Al₄CuPt₃ (R3, #146); EAM (force field); elastic constant C11: 142.8 GPa; elastic constant C12: 146.3 GPa; elastic constant C13: 115.3 GPa; elastic constant C33: 157.7 GPa; elastic constant C44: -2.14 GPa
CoNa₂O₄Sn (C2/m, #12), ε_biax = +2% in the (001) plane, all other strains zero; DFT-PBE; net moment: 0.4 μB per atom
L12 MnPt₃ (Pm3̄m, #221), in the ferromagnetic phase; DFT-r2SCAN; net moment: 1.2 μB per atom [experimental value: MnPt3 (Pm-3m): net moment 1.01 μB/atom (give or take 0.08, on a bulk sample)]
In4P2AsSb (Pmm2); PBEsol0; theoretical smallest direct gap: 0.498 eV